Computed values

rhombohedral ScRhH6 (R-3m, #166)
functional: PET-OMat-S (machine-learned potential)
bulk modulus: 80 GPa

Cs2NaGaBr6 (Fm-3m), on the lattice of Cs2NaInBr6
functional: r²SCAN
bulk modulus: 14 GPa

orthorhombic ordered Si0.5Ge0.375Sn0.125 (Amm2, #38)
functional: PBEsol
volume per atom: 22.7 A^3/atom

orthorhombic LiCuAg3Zn4 (Imm2, #44), +0.5% equibiaxial strain in (010)
functional: PBEsol
DOS near EF (about ±0.2 eV): 0.270 states/eV per atom
energy relative to the unstrained structure: 0.396 meV per atom
mean in-plane normal stress in the tension-positive convention: 0.880 GPa

cubic IrRu7 (Fm-3m, #225), +2.25% [110]/[001] shear strain
functional: r²SCAN
DOS near EF (about ±0.2 eV): 0.968 states/eV per atom
energy relative to the unstrained structure: 5.862 meV per atom
τ_shear: 6.013 GPa

Co2Zn2SnSi (Amm2)
functional: r²SCAN
DOS near EF (about ±0.2 eV): 0.589 states/eV per atom

tetragonal Ti2CoSi2 (P4/mbm, #127)
functional: SevenNet-0 (machine-learned potential)
Hill shear modulus: 66.08 GPa
Hill-averaged Young's modulus: 174.6 GPa
elastic stiffness coefficient c11: 239.9 GPa
elastic stiffness coefficient c12: 146.2 GPa
elastic stiffness coefficient c13: 121.2 GPa
elastic stiffness coefficient c33: 216.4 GPa

monoclinic Ba2GeO4 (P2_1/c, #14)
functional: HSE06
calculated minimum direct band gap: 5.897 eV

monoclinic C12H16CdN2S8 (C2/m, #12)
functional: r²SCAN+D3(BJ)
electron effective mass m*: 1.76 m_0

orthorhombic Zr4InBi (Cmmm, #65), +1% equibiaxial strain in (100)
functional: MACE-MPA-0 (machine-learned potential)
volume per atom: 23.1 A^3/atom

trigonal Nb4V2Mo3 (P-3m1, #164), -1% equibiaxial strain in (0001)
functional: r²SCAN
unit-cell edge length a: 4.482 Å
cell parameter along the c axis: 8.290 Å
mass density: 8.766 g/cm^3
mean nearest-neighbour distance: 2.706 Å
minimum distance from Nb to its nearest neighbors: 2.717 Å
largest Nb–ligand distance in the first coordination shell: 2.829 Å

Co4Pd (I4/mmm), +1.5% biaxial strain in the (100) plane, other dimensions held
functional: PET-OMat-S (machine-learned potential)
energy relative to the unstrained structure: 6.528 meV per atom
mean in-plane normal stress in the tension-positive convention: 5.764 GPa

As4Te5 (P21/m)
functional: GW (G₀W₀@r²SCAN)
calculated electronic band gap: 1.45 eV

HgZn5S5Se (P3m1), -2.4% uniaxial strain along [0001], other dimensions held
functional: r²SCAN
median optical transition energy: 6.431 eV
energy relative to the unstrained structure: 5.807 meV per atom
longitudinal stress in uniaxial tension (+) or compression (−): -3.547 GPa

hexagonal Ca2AgHgAs2 (P-6m2, #187)
functional: MACE-MPA-0 (machine-learned potential)
Hill shear modulus: 13.80 GPa
Hill-averaged Young's modulus: 37.16 GPa
elastic stiffness coefficient c11: 69.99 GPa
elastic stiffness coefficient c12: 51.47 GPa
elastic stiffness coefficient c13: 25.35 GPa
elastic stiffness coefficient c33: 43.89 GPa

monoclinic Ca2SOCl2 (C2, #5)
functional: rev-vdW-DF2
minimum optical phonon frequency ω_min at the Γ point (imaginary modes negative): -59.20 cm-1

tetragonal LiZnCdGaSe4 (I-4, #82), +1.5% equibiaxial strain in (110)
functional: r²SCAN
electron effective mass m*: 0.17 m_0

SnSeO5 (C2/c)
functional: optB88-vdW
calculated electronic band gap: 1.90 eV

monoclinic LiAgBi2Se4 (P2/m, #10)
functional: GW (G₀W₀@r²SCAN)
calculated electronic band gap: 0.72 eV

tetragonal Ta2WFe (P4/mmm, #123), spins antiparallel between neighbouring (001) planes
functional: PBEsol
DOS near EF (about ±0.4 eV): 0.748 states/eV per atom
largest single-site spin moment (m_max): 0.810 Bohr magnetons
E − EFM (reference started ferromagnetic): 8.01 meV per Fe atom

cubic SbGaH6 (Fm-3m, #225)
functional: MVS
DOS near EF (about ±0.2 eV): 0.110 states/eV per atom

hexagonal La2GaAl2Sb (P-6m2, #187)
functional: PET-MAD-S 1.6 (machine-learned potential)
volume per atom: 25.6 A^3/atom

NiAs-type MgS (P63/mmc)
functional: PBEsol
isotropic aggregate VS: 4.159 km/s
Debye temperature from elastic constants: 530.1 K

1T-HfTe2 (P-3m1), +3.6% shear strain between [11-20] and [0001]
functional: r²SCAN+D3(BJ)
mean nearest-neighbour distance: 2.873 Å
minimum distance from Te to its nearest neighbors: 2.873 Å
largest Te–ligand distance in the first coordination shell: 2.881 Å

trigonal Ge3S2Te4 (P3m1, #156), at 2 GPa
functional: r²SCAN+rVV10
unit-cell edge length a: 3.628 Å
cell parameter along the c axis: 18.86 Å
mass density: 6.120 g/cm^3
mean nearest-neighbour distance: 2.645 Å
minimum distance from Ge to its nearest neighbors: 2.475 Å
largest Ge–ligand distance in the first coordination shell: 2.780 Å

tetragonal YRu2GeP (I4mm, #107)
functional: LDA
DOS near EF (about ±0.2 eV): 0.349 states/eV per atom

triclinic TeBr (P-1, #2)
functional: r²SCAN+D3(BJ)
volume per atom: 33.2 A^3/atom

cubic VPd3 (Pm-3m, #221), ε_[001] = +3%, uniaxial
functional: MEAM (force field)
volume per atom: 14.6 A^3/atom
measured: unstrained VPd3 (I4/mmm): volume 14.34 Å³/atom (diffraction)

monoclinic ZrSnPt2Se8 (P2/m, #10)
functional: rev-vdW-DF2
volume per atom: 23.4 A^3/atom

rhombohedral GaBiO (R-3m, #166)
functional: rev-vdW-DF2
DOS near EF (about ±0.2 eV): 0.262 states/eV per atom

cubic Na2O (Fd-3m, #227), -1% equibiaxial strain in (111)
functional: HSE06
unit-cell edge length a: 9.899 Å
mass density: 0.849 g/cm^3
mean nearest-neighbour distance: 2.143 Å
minimum distance from O to its nearest neighbors: 2.142 Å
largest O–ligand distance in the first coordination shell: 2.147 Å
relative change in the (111) interplanar spacing: 1.171 %
measured: unstrained Na2O (Fm-3m): density 2.36 g/cm³

trigonal ReTi2S2Se4 (P3m1, #156)
functional: LDA+SOC
calculated electronic band gap: 0.00 eV